Computed values

Compound; Space group; System; Method; Remark; Vacuum work function [eV]; experiment
Al₂Cu₃; -; (001) surface slab, slab thickness ca. 8 Å, Miller indices {210} in the underlying cubic lattice, In substitution at the outermost Al positions; PBEsol; -; 4.3; -
CuO₂Sn; P4mm; 2D sheet, thickness of 2 layers; PBE+D3(BJ); -; 5.1; -
(010)-oriented Ag₃CuSn₂ surface; Immm; 8.4 Å thick layer; PBEsol; -; 4.4; -
(110)-oriented beta-zirconium monosilicide surface; Cmcm; 14.0 Å thick layer; PBE; -; 2.7; -
(100)-oriented Si₂TaTi surface; Immm; 7.1 Å thick layer; WC; -; 4.1; -
(010)-oriented MnP-type palladium monogermanide surface; Pnma; 5.3 Å thick layer; r2SCAN; doubtful; 4.5; -
B2 RhAl; Pm-3m; (110) surface, 4.2 Å film; PBEsol; -; 4.7; -
PdSe₂ (palladium diselenide); Pa3̄; (010) face, 12.5 Å thick layer; PBE; -; 4.9; PdSe2 (puckered pentagonal layered, Pbca): work function = 4.88 eV (film, 20 layers, Kelvin probe force microscopy)
(111)-oriented AlZr₃ surface; Pm3̄m; 5.0 Å thick layer; LDA; -; 4.2; -
WGeSi; I4mm; (110) surface, 11.6 Å film; PBE; -; 4.3; -
Si5C2Ge3; I-4m2; (100) surface, 3.6 Å film; PBEsol; -; 4.5; -
(010)-oriented CN₃Zr₄ surface; C2/m; 8.0 Å thick layer; PBE; -; 3.4; -
MoO2; -; (100) film, about 9 Å thick, with S for the outermost O; PW91; -; 5.4; -
WMoSi4; Cmme; (110) surface, 7.9 Å film; PBE; -; 4.8; -
(010)-oriented PtSiTi surface; Pnma; 5.7 Å thick layer; HSE06; -; 4.6; -
(111)-oriented CaF2-type platinum dialuminide surface; -; 10.2 Å thick layer; PBEsol; -; 4.3; -
(110)-oriented CoFeNiPt surface; P4mm; 3.7 Å thick layer; PBE; -; 4.8; -
(112̄0)-oriented Bi₂NiPd surface; P3̄m1; 8.4 Å thick layer; PBE; -; 4.2; -
(110)-oriented NbRu₂Ti surface; Fm3̄m; 4.4 Å thick layer; r2SCAN; -; 4.3; -
(100)-oriented rutile-type ruthenium(IV) oxide surface; -; 6.7 Å thick layer; PBEsol; -; 5.7; RuO2 (P42/mnm): work function = 5 eV
MgCuO2; I41/amd; (001) surface, 9.1 Å film; LDA; -; 4.9; -
TaC; F-43m; (110) surface, 10.1 Å film; LDA; -; 4.3; TaC (Fm-3m): work function = 3.7 eV (vacuum work function)
TiVGe2Si2; C2; (100) surface, 6.3 Å film; LDA; -; 4.5; -
(010)-oriented ordered NiGe₀.₅Si₀.₅ surface; P2₁/m; 6.8 Å thick layer; PBEsol; -; 4.8; -